Compound	Space group	System	Theory	Remark	Result	lab value
indium(II) telluride	-	nanosheet, 2L, θ = 180°, Te atop In	r2SCAN+D3(BJ)	-	valence band maximum below the vacuum level 5.3 eV	-
MoSTe	-	nanosheet, two monolayers in the same orientation, tellurium above sulfur	PBE+D3(BJ)	doubtful: the gap is so narrow that the bands may be crossed or inverted	calculated minimum vertical band gap 0.363 eV	-
WSTe	-	nanosheet	PBE+D3(BJ)	doubtful	electron affinity χ 3.0 eV	-
ordered SnS0.5Se0.25Te0.25	Pm	-	HSE	-	calculated electronic band gap 0.6 eV	-
NbOS	-	nanosheet	optB86b-vdW	doubtful: it includes the strain energy of another functional's geometry	heat of formation -1.7 eV per atom	-
ordered Al0.5Ga0.5Sb0.25As0.75	R3m	-	GGA-PBE	-	heat of formation -0.3 eV per atom	-
CoPtGeSi	P4mm	-	optB88-vdW	doubtful	electronic density of states near the Fermi level (within about 0.4 eV) 0.525 states/eV per atom	-
ordered Cs0.5Rb0.5SnBr3	P4/mmm	1/1 SL	PET-OMAD-S (machine-learned potential)	-	polycrystalline shear modulus in the Voigt-Reuss-Hill approximation 8.95 GPa; Young's modulus (Voigt–Reuss–Hill average) 23.51 GPa; ν_VRH 0.314; longitudinal sound velocity v_l (polycrystalline) 2.842 km s⁻¹; transverse acoustic velocity v_T in polycrystalline form 1.480 km s⁻¹; θ_D from the mean sound velocity 146.6 K	-
ZrTaW	Imma	-	r²SCAN	-	electronic density of states near the Fermi level (within about 0.4 eV) 0.692 states/eV per atom	-
epsilon-trinickel nitride	-	-	MACE-MPA-0 (machine-learned potential)	-	atomic volume 10 Å^3/atom	-
Al2GeI2	-	nanosheet, 2L, parallel orientation, I eclipsing I	LDA (VWN)	-	electronic density of states near the Fermi level (within about 0.2 eV) 0.218 states/eV per atom	-
ordered SrZr0.5Ti0.5O3	P4/mmm	1/1 SL	GGA-PBE	-	calculated electronic band gap 1.8 eV	-
PdBrCl	Cc	1/1 SL	PBE+rVV10L	doubtful: it includes the strain energy of another functional's geometry	heat of formation -0.5 eV per atom	-
MoTeSe	R3m	-	PBE+D3(BJ)	-	elastic stiffness c33 61.52 GPa; elastic stiffness c44 23.80 GPa; ν_VRH 0.218	-
ordered Ta0.5Nb0.5N	Imm2	1/1 SL	SCAN	doubtful: it includes the strain energy of another functional's geometry	heat of formation -1.3 eV per atom	-
ordered TiTaSi1.5Ge0.5	Pm	-	GGA-PBE	-	unit cell dimension a 4.741 Å; unit-cell parameter b 3.463 Å; unit cell dimension c 7.753 Å; density 8.018 g/cc; average nearest-neighbor distance 2.591 Å; lattice parameter β (conventional cell) 90.08 deg	-
ordered In0.25Ga0.25Al0.5P	Pm	1/1 SL	PBE+D3	-	atomic volume 22 Å^3/atom	-
LaYRh2As2	Pmm2	2 + 2 superlattice	r²SCAN	-	atomic volume 21 Å^3/atom	-
Fe2MnCoPd2Ni2	Pmmm	1/1 SL	LDA (VWN)	-	magnetic moment per atom 1.5 Bohr magnetons per atom	-
SnSb2Te4	-	nanosheet, 2L, parallel orientation, Te eclipsing Te	rVV10	-	calculated electronic band gap 0.5 eV	-
K2PtSeS	Pmmm	1 + 1 superlattice	LDA	-	harmonic average of the effective mass of holes over crystal directions 1.243 m_0	-
Sb2SeTe2	-	nanosheet, bilayer, parallel stacking, Se above subsurface Te	PBE+D3	-	calculated electronic band gap 0.4 eV	-
ScGaInN3	Pm	1/1 SL	SevenNet-l3i5+D3(BJ) (machine-learned potential)	-	atomic volume 14 Å^3/atom	-
Bi2Se2Te	-	nanosheet, two monolayers in the same orientation, selenium above tellurium	PBE+D3(BJ)	-	valence band maximum below the vacuum level 5.5 eV	-
ordered NiGe0.25Si0.75	Pm	-	MACE-MPA-0 (machine-learned potential)	-	atomic volume 12 Å^3/atom	-
platinum(IV) selenide	-	nanosheet, double layer, interlayer rotation 180°, Se over a subsurface Se site	SCAN	doubtful	valence band maximum below the vacuum level 5.1 eV	-
FeRuCo2Ni2	Pc	2 + 2 superlattice	GGA-PBE	-	calculated electronic band gap 0.0 eV	-
rock-salt hafnium mononitride	Fm-3m	-	GGA-PBE	-	electronic density of states near the Fermi level (within about 0.4 eV) 0.307 states/eV per atom; polycrystalline shear modulus in the Voigt-Reuss-Hill approximation 154.8 GPa; Young's modulus (Voigt–Reuss–Hill average) 388.6 GPa; elastic stiffness c11 576.4 GPa; elastic stiffness c12 108.9 GPa; elastic stiffness c44 116.7 GPa	shear modulus 202 GPa (cubic), Young's modulus 530 GPa (fcc), C11 679 GPa (rock salt), C12 119 GPa (295 K, neutron scattering), C44 150 GPa (295 K, neutron scattering)
PbGeSe2Te	-	nanosheet	MACE-MPA-0 (machine-learned potential)	doubtful: it includes the strain energy of another functional's geometry	heat of formation -0.2 eV per atom	-
Li4In2SbAs	Pmma	2 + 2 superlattice	PBE+D3	-	atomic volume 19 Å^3/atom	-
HfSeTe	-	nanosheet, 2L, parallel orientation, Te eclipsing Te	r²SCAN	-	work function φ 4.9 eV	-
molybdenum(IV) telluride	-	nanosheet, bilayer, 180° twist, Te on top of Te	rev-vdW-DF2	-	valence band maximum below the vacuum level 5.1 eV	-